Computed values

## trigonal NbW3S5Te3 (space group #156), P at the S position (site 3 of 5), 1 in 15
HISS results
remark: doubtful
density of states within about 0.4 eV of the Fermi level: 0.281 states/eV per atom

## tetragonal CaCoNiGe2(100) slab (space group #119), 7.9 Å film
MVS results
work function: 4.16 eV

## orthorhombic Ir3RhSn2 (space group #31)
vdW-DF3-opt2 results
density of states within about 0.4 eV of the Fermi level: 0.613 states/eV per atom

## tetragonal Pt5Pd (space group #123), Fe at the Pd position, 1 in 4
PBEsol results
spin polarisation near the Fermi level: -1.95 %
largest spin moment on one atom: 3.294 μB

## hexagonal PtSn, Ag at the Sn position, 1 in 16
PBEsol results
substitution energy: 1.41 eV

## trigonal ordered W0.5Mo0.5Al5 (space group #149), Sn at the Al position (site 1 of 5), 1 in 30
PET-OMat-S (machine-learned potential) results
substitution energy: 1.31 eV

## trigonal Ba3Hf2InO9 (space group #164)
r2SCAN results
lattice constant a: 5.940 Å
lattice constant c: 7.292 Å

## rhombohedral ordered RuSi0.75Ge0.25 (space group #146)
MACE-MPA-0 (machine-learned potential) results
energy of mixing from RuSi and RuGe in the P213 structure: 3.583 meV/atom

## rhombohedral Ba3NiO4 (space group #167), Ga at the Ni position, 1 in 4
EV93 results
net spin moment of the cell: 4.999 μB
largest spin moment on one atom: 1.235 μB

## tetragonal Ca2SnBi4 (space group #139), neutral Ca vacancy defect, 28-atom cell
PBEsol results
density of states within about 0.4 eV of the Fermi level: 0.498 states/eV per atom

## rhombohedral Al6Ge5 (space group #167), Ni at the Al position, 1 in 24
HSE06 results
computed widest gap near the Fermi level: 0.252 eV
computed gap between filled and empty levels: 0.000 eV

## TiCo6Si6 (space group P6/mmm), (10-11) surface, 10.9 Å film
MACE-MPA-0 (machine-learned potential) results
surface energy: 2.10 J/m2

## Ta4Pd (space group Fmmm), (010) surface, 6.7 Å film
PET-OMat-S (machine-learned potential) results
surface energy: 2.28 J/m2

## monoclinic LaZnAl(110) slab (space group #12), 11.8 Å film
r2SCAN results
work function: 3.11 eV

## tetragonal TaRuRh2 (space group #123), neutral Rh-on-Ta antisite, 32-atom cell
HSE06 results
density of states within about 0.4 eV of the Fermi level: 0.573 states/eV per atom

## tetragonal NiBi4(100) slab (space group #125), 9.7 Å film
optB86b-vdW results
work function: 3.88 eV

## orthorhombic Sr2La2O5 (space group #64)
MACE-MPA-0 (machine-learned potential) results
energy of formation: -3.19 eV/atom

## Ni2AgCuAl6 (space group P3m1), (11-20) surface, 4.1 Å film
r2SCAN results
surface energy: 1.39 J/m2

## powellite (calcium molybdate), (101) slab, 4.7 Å film
HISS results
computed band gap: 6.85 eV
measured: bulk CaMoO4 (I41/a): band gap 3.87 eV (powder, optical band gap)

## cubic NbRuNiAl(110) slab (space group #216), 10.7 Å film
PBEsol results
density of states within about 0.2 eV of the Fermi level: 0.884 states/eV per atom

## orthorhombic barium hafnium sulfide (space group #63), neutral Hf self-interstitial, 30-atom cell, from the pure elements
TM results
remark: doubtful: it includes the strain energy of another functional's geometry
defect formation energy: -0.41 eV

## tetragonal MgY2 (space group #123), Ca at the Y position (13-fold site), 1 in 16
PBEsol results
density of states within about 0.4 eV of the Fermi level: 1.247 states/eV per atom

## Mg3Hf3Zr (space group P63/m), (0001) surface, 9.9 Å film
r2SCAN results
work function: 4.08 eV

## orthorhombic Ti2RuFe2IrZnGa (space group #24)
MACE-MPA-0 (machine-learned potential) results
shear modulus (Hill average): 85.34 GPa
Young's modulus (Hill average): 221.8 GPa
highest zone-centre vibration of the computed cell: 241.2 cm⁻¹
energy of mixing from Ti2RuFe2IrGa2 and Ti2RuFe2IrZn2 in the P-4m2 structure: -1.055 meV/atom
Poisson's ratio (Hill average): 0.300
longitudinal speed of sound in a polycrystal: 5.541 km/s

## TiNb3C2N2 (space group R3m), O substituting for C (next to 3 Nb and 3 Ti), 1 in 8
OFR2 results
remark: doubtful: it includes the strain energy of another functional's geometry
substitution energy: -2.64 eV

## orthorhombic GaIn5P3Sb3 (space group #25)
LDA results
computed band gap: 0.00 eV

## orthorhombic strontium orthostannate(110) slab (space group #64), 13.0 Å film
LDA results
ionization energy: 5.57 eV

## 4Hb-tantalum disulfide, Te at the S position (site 1 of 2), 1 in 24
HSE12 results
density of states within about 0.4 eV of the Fermi level: 0.402 states/eV per atom

## orthorhombic NbV4Ru (space group #38)
r2SCAN results
energy of formation: -0.19 eV/atom

## ZrSeTe, I at the Se position in a sheet, 1 in 12
r²SCAN+D3(BJ)-ATM results
remark: doubtful
work function: 4.75 eV

## orthorhombic Ti3AlO(110) slab (space group #63), 11.6 Å film
LDA results
density of states within about 0.2 eV of the Fermi level: 0.889 states/eV per atom

## monoclinic Sn2Si7C3 (space group #8)
HSE06 results
density of states within about 0.4 eV of the Fermi level: 0.119 states/eV per atom